According to PBEsol, t-HfO2 ((001) plane strained biaxially by -1%) has a volume of 10.6 Å³ per atom. Experiment gives unstrained HfO2 (P21/c) a volume of 11.53 Å³/atom (diffraction). According to HSE06, a sheet of ScSnSbSe4 has a calculated smallest direct gap of 1.053 eV.